Calculated properties

crystal  symmetry  functional  V/N [A^3/atom]  experiment
monoclinic Sc3RuC4  C2/m  DFT-r2SCAN  11.5  volume 11.50 Å³/atom (293 K, diffraction)
Zn10Si9P16Te4  I-4  r²SCANh  20.4  -
orthorhombic TlYHgTe3  Cmcm  DFT-r2SCAN  33.5  -
InSbSe  Pnma  rev-vdW-DF2  30.3  -
hexagonal Ge9O3N10  P63/m  DFT-r2SCAN  15.4  -
Sr3SnS4  Pm-3m  DFT-r2SCAN  26.9  -
orthorhombic BiGaO4  Cmmm  DFT-r2SCAN  11.8  -
CaZrS3  Pnma  HSE06+D3  20.6  -
rhombohedral BaHfS3 (barium hafnium sulfide)  R-3  DFT-r2SCAN  26.9  -
Cs4Te3O9  C2  DFT-HSE06  28.1  -
Lu3Sc2Ge3  P63/mcm  DFT-r2SCAN  21.6  -
tetragonal Mg2GaSbN4  I-42m  DFT-r2SCAN  12.8  -
monoclinic B2O3 (boron oxide)  Cc  DFT-HSE06  7.2  B2O3 (P3121): volume 9.05 Å³/atom (diffraction)
trigonal Cu2MgTe2  P-3m1  DFT-r2SCAN  21.8  -
orthorhombic Li4NiN2  Pmm2  DFT-r2SCAN  11.4  -
orthorhombic AgUS3  Pnma  DFT-r2SCAN  22.6  -
HgZnAs4  Pc  HSEsol  24.6  -
rhombohedral MgSb2Se2S2  R-3m  r²SCAN+rVV10  23.9  -
MgCo3Ge2  P6/mmm  DFT-r2SCAN  13.8  -
BaSr3Pd2O6  Pmm2  DFT-r2SCAN  15.7  -
W3IrC2  P-6m2  DFT-r2SCAN  12.0  -
rhombohedral Pb5Cu2Se6  R-3m  DFT-HSE06  26.3  -
cubic Na2Sn2S3  I213  r²SCAN+rVV10  24.2  -
hexagonal Rh3GaPb2  P6/mmm  DFT-r2SCAN  19.8  -